alpha-strontium metasilicate, under biaxial strain of +2.4% in the (001) plane by r2SCAN → cell volume per atom 15.3 A^3/atom; vs lab value: unstrained SrSiO3 (C2/c): volume = 14.92 Å³/atom (293 K, diffraction)
monoclinic Sn6SiGe5 [Cm, No. 8] by r2SCAN → cell volume per atom 28.4 A^3/atom
LiYSe2 [P4/mmm] by vdW-DF3-opt1 → cell volume per atom 22.5 A^3/atom
tetragonal Sr2MnO2Cl2 [I4/mmm, No. 139] by r2SCAN → cell volume per atom 18.6 A^3/atom